Relaxed structures from a DFT study of InP (F-43m) with Mn on 3.12% of the In sites (6.1×10²⁰ cm⁻³); periodic array of neutral dopants, at the undoped r2SCAN+rVV10 lattice

They can include metastable forms, forms that only their symmetry keeps from distorting, and reference structures, such as a clean host or a free molecule. Many lattices were held, and may come from another functional.

A doped cell (31 In, 1 Mn and 32 P atoms), relaxed in r2SCAN on the undoped crystal's lattice:
64
Lattice="11.7714 0 0 0 11.7714 0 0 0 11.7714" pbc="T T T"
Mn 0 0 0
In 5.886 0 0
In 2.888 2.888 0
In 8.883 2.888 0
In 0 5.886 0
In 5.886 5.886 0
In 2.888 8.883 0
In 8.883 8.883 0
P 1.3 1.3 1.3
P 10.471 10.471 1.3
P 7.36 1.469 1.469
P 4.388 4.388 1.457
P 10.302 4.412 1.469
P 1.469 7.36 1.469
P 7.384 7.384 1.457
P 4.412 10.302 1.469
In 2.888 0 2.888
In 8.883 0 2.888
In 0 2.888 2.888
In 5.881 2.94 2.94
In 2.94 5.881 2.94
In 8.832 5.89 2.94
In 5.89 8.832 2.94
In 0 8.883 2.888
P 4.388 1.457 4.388
P 10.302 1.469 4.412
P 1.457 4.388 4.388
P 7.359 4.413 4.413
P 4.413 7.359 4.413
P 10.314 7.384 4.388
P 1.469 10.302 4.412
P 7.384 10.314 4.388
In 0 0 5.886
In 5.886 0 5.886
In 2.94 2.94 5.881
In 8.832 2.94 5.89
In 0 5.886 5.886
In 5.886 5.886 5.886
In 2.94 8.832 5.89
In 8.832 8.832 5.881
P 1.469 1.469 7.36
P 7.384 1.457 7.384
P 4.413 4.413 7.359
P 10.314 4.388 7.384
P 1.457 7.384 7.384
P 7.359 7.359 7.359
P 4.388 10.314 7.384
P 10.302 10.302 7.36
In 5.89 2.94 8.832
In 2.94 5.89 8.832
In 8.832 5.881 8.832
In 5.881 8.832 8.832
In 2.888 0 8.883
In 8.883 0 8.883
In 0 2.888 8.883
In 0 8.883 8.883
P 4.412 1.469 10.302
P 1.469 4.412 10.302
P 7.384 4.388 10.314
P 4.388 7.384 10.314
P 10.302 7.36 10.302
P 7.36 10.302 10.302
P 10.471 1.3 10.471
P 1.3 10.471 10.471

A doped cell (31 In, 1 Mn and 32 P atoms, net moment 4 μB), relaxed in r2SCAN on the undoped crystal's lattice:
64
Lattice="11.7714 0 0 0 11.7714 0 0 0 11.7714" pbc="T T T"
Mn 0 0.002 0.001
In 2.914 2.915 0.015
In 5.885 5.884 0.003
In 11.769 5.883 0.003
In 8.855 8.856 0.016
In 5.884 11.769 0.004
P 1.401 1.401 1.404
P 10.371 10.37 1.402
P 7.364 1.465 1.473
P 4.405 4.404 1.47
P 10.301 4.405 1.473
P 1.467 7.36 1.472
P 7.366 7.365 1.469
P 4.405 10.299 1.472
In 2.914 0.012 2.918
In 0.013 2.913 2.919
In 5.885 2.936 2.941
In 2.938 5.883 2.942
In 8.83 5.884 2.941
In 5.884 8.83 2.941
In 11.755 8.853 2.917
In 8.857 11.754 2.919
P 4.405 1.464 4.409
P 10.301 1.467 4.411
P 1.466 4.403 4.41
P 7.355 4.412 4.415
P 4.411 7.356 4.416
P 10.302 7.364 4.408
P 1.466 10.3 4.409
P 7.365 10.301 4.408
In 2.938 2.935 5.889
In 8.829 2.938 5.886
In 5.883 5.884 5.889
In 11.769 5.884 5.888
In 2.937 8.832 5.887
In 8.831 8.829 5.89
In 5.886 11.768 5.888
In 11.77 11.768 5.889
P 1.468 1.465 7.367
P 7.363 1.466 7.368
P 4.41 4.411 7.362
P 10.302 4.404 7.367
P 1.465 7.364 7.367
P 7.356 7.355 7.362
P 4.405 10.302 7.367
P 10.299 10.3 7.367
In 5.883 2.937 8.836
In 2.936 5.884 8.834
In 8.831 5.884 8.836
In 5.885 8.831 8.835
In 8.854 0.013 8.858
In 11.757 2.914 8.857
In 0.012 8.854 8.858
In 2.916 11.756 8.859
P 4.406 1.467 10.307
P 1.466 4.406 10.304
P 7.364 4.404 10.308
P 4.405 7.363 10.307
P 10.301 7.363 10.306
P 7.362 10.302 10.305
P 10.369 1.401 10.372
P 1.4 10.369 10.373
In 8.854 2.913 11.762
In 2.913 8.852 11.76

A doped cell at another concentration (In15MnP16), relaxed in r2SCAN on the undoped crystal's lattice:
{"group": "I-43m", "cell": {"a": 11.771}, "sites": [["In", "6b", 0, 0, 0.5], ["In", "24g", 0.0003, 0.2458, 0.7542], ["Mn", "2a", 0, 0, 0], ["P", "8c", 0.1106, 0.1106, 0.1106], ["P", "24g", 0.1242, 0.3731, 0.3731]]}

A doped cell at another concentration (15 In, 1 Mn and 16 P atoms, net moment 4 μB), relaxed in r2SCAN on the undoped crystal's lattice:
32
Lattice="-5.8857 5.8857 5.8857 5.8857 -5.8857 5.8857 5.8857 5.8857 -5.8857" pbc="T T T"
P 4.494 4.493 -4.483
In 5.877 2.97 -2.962
In 2.973 5.877 -2.964
P 4.415 1.481 -1.473
P 1.483 4.415 -1.474
Mn 0.003 0.005 0.002
In 5.889 0.001 0.003
In 2.922 2.921 0.018
In 0.003 5.889 0.002
P 1.402 1.401 1.404
P 4.416 -1.475 1.482
P 7.363 1.479 1.481
P -1.473 4.415 1.483
P 4.412 4.41 1.479
P 1.481 7.362 1.482
In 2.923 0.016 2.923
In 0.017 2.921 2.925
In 5.879 -2.964 2.97
In 5.905 2.97 2.971
In -2.963 5.876 2.972
In 2.972 5.903 2.971
P 1.483 -1.476 4.416
P -1.474 1.482 4.417
P 4.412 1.478 4.412
P 1.48 4.411 4.412
P 4.493 -4.482 4.491
P -4.484 4.493 4.493
In 2.972 -2.965 5.879
In 0.003 0.002 5.889
In -2.965 2.971 5.877
In 2.973 2.972 5.904
P 1.483 1.48 7.362
